First-principles data

| Formula | Space group | Case | Theory | Remark | Result | experiment |
|---|---|---|---|---|---|---|
| Ge3SeTe2 | P3m1 | - | vdW-DF3-opt2 | - | hole effective mass mh* harmonically averaged over directions 0.206 m₀ | - |
| Ba5B3O9F | Cm | - | PBEsol0 | - | computed VBM–CBM gap 5.8 eV | Ba5B3O9F (orthorhombic, Sr5(BO3)3F type, Pnma): optical gap 5.3 eV (single crystal, 300 K, optical absorption) |
| Ca2HgO2Br2 | C2/m | - | PBEsol | - | hole effective mass mh* harmonically averaged over directions 1.096 m₀ | - |
| URhIn | P-62m | - | HSE06 | - | magnetic moment per atom 0.8 Bohr magnetons per atom | - |
| Li2Si3O7 | Pbcm | uniaxially strained by -1.6% along [100] | DD-r²SCANH | - | computed VBM–CBM gap 9.9 eV | - |
| V3Cr3Ge2 | R32 | - | LDA | doubtful: it includes the strain energy of another functional's geometry | formation energy -0.3 eV atom⁻¹ | - |
| Ba3HfZr2Sb6 | C2/m | - | SevenNet-0 (machine-learned potential) | - | formation energy -0.8 eV atom⁻¹ | - |
| Cu3Ta13 | Amm2 | - | EAM (force field) | without LO-TO splitting | highest optical phonon frequency at Γ 184 cm^-1 | - |
| CuCoSnSe4 | Imma | (001) plane strained biaxially by +3% | PBEsol | - | DOS within ~0.4 eV of EF 0.417 states/eV per atom; E_strain 11.97 meV/atom; half-trace of the in-plane stress tensor (compression negative) 3.012 GPa | - |
| Ca2MgAg4Ga3 | P-4m2 | - | HSE06 | - | DOS within ~0.2 eV of EF 0.377 states/eV per atom | - |
| CsCdCO3H | P-6m2 | - | vdW-DF-cx | - | effective mass of electrons 0.32 m₀ | - |
| AgCuMgSiS4 | I-4 | - | HSE06 | - | computed Eg^dir 2.770 eV | - |
| HfMo2Mn | F-43m | - | vdW-DF-C09 | - | cell volume per atom 15 A^3/atom | - |
| SnGeO4 | Cmmm | (100) plane strained biaxially by +2.4% | r2SCAN | - | distance from germanium to the furthest atom in its first coordination sphere 1.985 angstrom; strain component in the direction normal to (100) -1.076 % | - |
| SiH3F | P21/c | +1.5% shear deformation between [001] and [010] | HSE06+D3 | - | average nearest-neighbor distance 1.504 angstrom; smallest first-neighbour distance of hydrogen 1.472 angstrom; distance from hydrogen to the furthest atom in its first coordination sphere 1.474 angstrom | - |
| TlSe-type InGaSe2 | I4/mcm | initial symmetry P4/ncc | LDA | doubtful: it includes the strain energy of another functional's geometry | ΔE (vs. I4/mcm phase) -42.78 meV/atom | - |
| Fe3RhSi4 | R3 | - | HSE12s | - | DOS within ~0.2 eV of EF 0.175 states/eV per atom; spin polarisation near the Fermi level 11.01 %; maximum spin magnetic moment on a single atom 2.865 Bohr magnetons | - |
| ZnSc2GeN4 | I-42m | - | HSE06 | - | computed Eg^dir 4.073 eV | - |
| NbMoCo | Cm | ordered Cm structure | PBEsol | - | cell volume per atom 14 A^3/atom | - |
| Sr3Pb3N2Bi2 | P-3m1 | at a pressure of 1 GPa | mBEEF | - | cell volume per atom 27 A^3/atom | - |
| Mn2AlB2 MAB phase | - | (100) plane strained biaxially by -2.4% | HISS | - | magnetic moment per atom 0.3 Bohr magnetons per atom | - |
| BaMg2LaFe | P4/mmm | - | AM05 | - | DOS within ~0.2 eV of EF 0.892 states/eV per atom | - |
| CuSn2 | Fm-3m | - | rSCAN | doubtful | DOS within ~0.2 eV of EF 0.452 states/eV per atom; average Fermi velocity 11.48 10⁵ m/s | - |
| CeS2 | P4/nmm | - | PBEsol | - | formation energy -1.8 eV atom⁻¹ | CeS2 (phase not stated): formation enthalpy -153.9 kcal/mol (298 K) |
| Hg3AsI3 | Pm | - | r2SCAN | - | hole effective mass mh* harmonically averaged over directions 0.111 m₀; arithmetic mean of the Voigt and Reuss shear moduli 5.09 GPa; VRH Young's modulus 13.68 GPa; isotropic Poisson ratio (VRH) 0.345; polycrystalline longitudinal sound velocity 1.795 km s⁻¹ | - |
| Co7Si | Fm-3m | - | SCAN | - | DOS within ~0.2 eV of EF 0.408 states/eV per atom; spin polarisation near the Fermi level -7.13 %; maximum spin magnetic moment on a single atom 1.695 Bohr magnetons | - |
| Mg8SSe7 | P3m1 | (0001) plane strained biaxially by -1.5% | PET-OMat-S (machine-learned potential) | - | E_strain 2.930 meV/atom; half-trace of the in-plane stress tensor (compression negative) -1.200 GPa | - |
| SiC | P3m1 | - | LDA | - | ΔE (vs. P63mc phase) 1.02 meV/atom | - |
| Y4AuAsSe2 | P-1 | - | BEEF-vdW | doubtful: it includes the strain energy of another functional's geometry | total-energy difference E − E(ordered P2/m) -7.960 meV/atom | - |
| Y3NbO7 | Cmcm | - | evGW0@r²SCAN | - | computed VBM–CBM gap 5.0 eV | - |
| MgTiCdGa | Pmmm | - | PBEsol | - | cell volume per atom 17 A^3/atom | - |
| FeCoPtNi5 | Pmm2 | - | r2SCAN | - | DOS within ~0.2 eV of EF 0.798 states/eV per atom; spin polarisation near the Fermi level -62.83 %; maximum spin magnetic moment on a single atom 3.030 Bohr magnetons | - |